Compound & Symmetry & Case & Functional & Remark & Result & observed \\
\hline
cubic diamond (C) & - & under an applied pressure of 9 GPa & DFT (PBE) & - & incompressibility 466 GPa & C (diamond, Fd-3m) at ambient pressure: bulk modulus 443 GPa \\
Pd & - & under an applied pressure of 6 GPa & PBEsol+SOC & - & density of electronic states g(E) within roughly 0.2 eV on either side of the Fermi level 1.995 states/eV per atom; mean magnitude of the group velocity on the Fermi surface 3.023 10⁵ m/s & - \\
BiCa2 & I4/mmm, No. 139 & - & r²SCAN+D3(BJ) & doubtful: the gap is so narrow that the bands may be crossed or inverted & theoretical direct gap E_g,dir 0.245 eV & - \\
AlMoWTa & F-43m, No. 216 & - & DFT-LDA & - & E_form 0.08 eV atom⁻¹ & - \\
alpha-Ga & - & applied [010]–[001] shear of +5.4% & DFT (PBEsol) & - & electron-phonon coupling constant λ 0.423; electronic mean free path at room temperature 12.82 nm & unstrained Ga (Cmce): electron–phonon coupling constant 0.42 (by McMillan's formula, from superconducting Tc) \\
alpha-Ti & P63/mmc, No. 194 & (0001) biaxial strain, ε = +1.6% & DFT (PBEsol) & - & lowest zone-center optical phonon frequency (negative if imaginary) 132.8 cm⁻¹ & - \\
Ga2AlCu3O6 & C2/m, No. 12 & - & DFT (PBEsol) & - & E_form -1.65 eV atom⁻¹ & - \\
zinc-blende SiGe & - & (001) biaxial strain, ε = -0.8% & GFN1-xTB (tight binding) & without LO-TO splitting & highest optical phonon frequency at Γ 338 cm⁻¹ & Si0.5Ge0.5 (diamond-type random alloy, Fd-3m): highest zone-centre phonon 490 cm⁻¹ (film, 300 K, Raman scattering) \\
InAl2PAs2 & I-4m2 & +0.75% biaxial strain in the (001) plane & DFT-LDA & - & m_e* 0.11 m0 & - \\
tetragonal TiH2 & - & under an applied pressure of 9 GPa & DFT-LDA & - & theoretical band-gap energy 0.00 eV & TiH2 (phase not stated) at ambient pressure: band gap 0 eV (a metal, no gap) \\
Mg2Si & Fm-3m & - & DFT-LDA & - & V/N 20.4 Å³ per atom & volume 21.34 Å³/atom (diffraction) \\
CaF2 & Fm-3m, No. 225 & (001) in-plane biaxial strain of -3%, no out-of-plane cell relaxation & DFT (PBEsol) & - & average nearest-neighbor distance 2.302 Å; shortest F–X distance (X in the first shell) 2.302 Å; longest F–X distance (X = first-shell neighbor) 2.302 Å & - \\